PBE+D3 gives the silver bismuth fluoride AgBiF4 in R-3m a C33 of 80.74 GPa, a C44 of 20.36 GPa, a ν (Hill average) of 0.337, a polycrystalline P-wave velocity of 3.852 km/s, a transverse wave speed cT in a polycrystalline solid of 1.908 km/s and a θD from the mean sound velocity of 251.8 K.
LDA predicts that SrCa2F6 in I4/mmm has a C33 of 178.0 GPa, a C44 of 39.43 GPa, a ν (Hill average) of 0.305, a polycrystalline P-wave velocity of 6.445 km/s, a transverse wave speed cT in a polycrystalline solid of 3.411 km/s and a θD from the mean sound velocity of 478.1 K.
GGA-PBEsol gives Co2NF in P-4m2 a C33 of 332.2 GPa, a C44 of 5.12 GPa and a ν (Hill average) of 0.427.
GGA-PBE predicts that zinc(II) selenide (ZnSe) in P6_3mc (with the lattice vectors of ZnS) has a C33 of 168.4 GPa and a C44 of 18.65 GPa.
LDA gives alpha-titanium in P6_3/mmc a C33 of 207.0 GPa and a C44 of 33.39 GPa. Experiment gives it a C33 of 183 GPa (hcp, single crystal, 298 K) and a C44 of 46.7 GPa (hcp).
LDA predicts that the scandium bismuth aluminum oxide ScBiAl2O6 in P4/mmm has a C33 of 392.3 GPa and a C44 of 133.2 GPa.
LDA predicts that AlGa2N3 in P3m1 has a C33 of 401.8 GPa and a C44 of 101.0 GPa.
PBE+D4 gives CdI2-type MgBr2 in P-3m1 a C33 of 21.13 GPa, a C44 of 4.77 GPa and a ν (Hill average) of 0.261.
PBE+D3(BJ) gives In2SeS in P-6m2 a C33 of 35.99 GPa and a C44 of 10.36 GPa.
GFN1-xTB (tight binding) predicts that PbSi4C5 in I-4m2 has a C33 of 283.1 GPa, a C44 of 140.2 GPa, a ν (Hill average) of 0.238, a polycrystalline P-wave velocity of 8.099 km/s, a transverse wave speed cT in a polycrystalline solid of 4.749 km/s and a θD from the mean sound velocity of 679.6 K.
GGA-PBEsol predicts that silver(I) nitrate (AgNO3) in R-3c has a C33 of 41.36 GPa and a C44 of 11.13 GPa.
GGA-PBEsol predicts that the cesium lithium indium chloride Cs2LiInCl6 in P4/mmm has a C33 of 22.46 GPa and a C44 of 10.84 GPa.
LDA predicts that the cadmium zinc selenide CdZnSe2 in P3m1 has a C33 of 115.2 GPa, a C44 of 18.33 GPa, a ν (Hill average) of 0.343, a polycrystalline P-wave velocity of 3.991 km/s, a transverse wave speed cT in a polycrystalline solid of 1.950 km/s and a θD from the mean sound velocity of 224.3 K.
PBE+D3(BJ) predicts that In4TeSe2S in P3m1 has a C33 of 37.33 GPa, a C44 of 9.15 GPa and a ν (Hill average) of 0.276.
GGA-PBE predicts that GeSi3C4 in P3m1 has a C33 of 503.5 GPa and a C44 of 149.1 GPa.
GFN1-xTB (tight binding) gives TaSi4C5 in P3m1 a C33 of 381.7 GPa and a C44 of 71.07 GPa.
GGA-PBEsol gives the indium gallium aluminum oxide In2GaAlO6 in R3 a C33 of 276.0 GPa, a C44 of 75.35 GPa, a ν (Hill average) of 0.314, a polycrystalline P-wave velocity of 6.885 km/s, a transverse wave speed cT in a polycrystalline solid of 3.583 km/s and a θD from the mean sound velocity of 538.6 K.
r²SCAN predicts that tetragonal TlSe in I4/mcm has a C33 of 70.57 GPa, a C44 of 10.85 GPa, a ν (Hill average) of 0.291, a polycrystalline P-wave velocity of 2.346 km/s, a transverse wave speed cT in a polycrystalline solid of 1.273 km/s and a θD from the mean sound velocity of 137.4 K. Experimentally, TlSe (I4/mcm) has a Debye temperature of 180 K (tetragonal).
GGA-PBEsol predicts that wurtzite cadmium(II) selenide in P6_3mc has a C33 of 83.54 GPa, a C44 of 13.09 GPa, a ν (Hill average) of 0.368, a polycrystalline P-wave velocity of 3.586 km/s, a transverse wave speed cT in a polycrystalline solid of 1.639 km/s and a θD from the mean sound velocity of 181.0 K. As measured, it has a C33 of 84.3 GPa (hexagonal, single crystal, 298 K), a C44 of 13.2 GPa (at room temperature, on a single crystal), a Poisson's ratio of 0.37, a longitudinal speed of sound of 3.57 km/s (single crystal, low temperature, resonant Brillouin scattering), a transverse speed of sound of 1.59 km/s and a Debye temperature of 181 K.
LDA gives nickel(II) selenide (NiSe) in Fm-3m a C33 of 171.3 GPa, a C44 of 75.19 GPa, a ν (Hill average) of 0.369, a polycrystalline P-wave velocity of 4.998 km/s, a transverse wave speed cT in a polycrystalline solid of 2.278 km/s and a θD from the mean sound velocity of 315.0 K.
GGA-PBEsol gives aluminium orthoborate (AlBO3) in R-3c (with the lattice vectors of GaBO3) a C33 of 252.9 GPa, a C44 of 82.86 GPa, a ν (Hill average) of 0.203, a polycrystalline P-wave velocity of 9.484 km/s, a transverse wave speed cT in a polycrystalline solid of 5.788 km/s and a θD from the mean sound velocity of 928.1 K.
GGA-PBEsol predicts that NaBiS2 in R-3m (at 4.5 GPa) has a C33 of 79.62 GPa and a C44 of 41.74 GPa.
r²SCAN gives aluminum orthophosphate (AlPO4) in I-4 a C33 of 66.56 GPa and a C44 of 17.31 GPa.
GGA-PBEsol gives AlAsO4 in I-4 a C33 of 46.13 GPa, a C44 of 16.04 GPa, a ν (Hill average) of 0.179, a polycrystalline P-wave velocity of 4.034 km/s, a transverse wave speed cT in a polycrystalline solid of 2.522 km/s and a θD from the mean sound velocity of 324.7 K.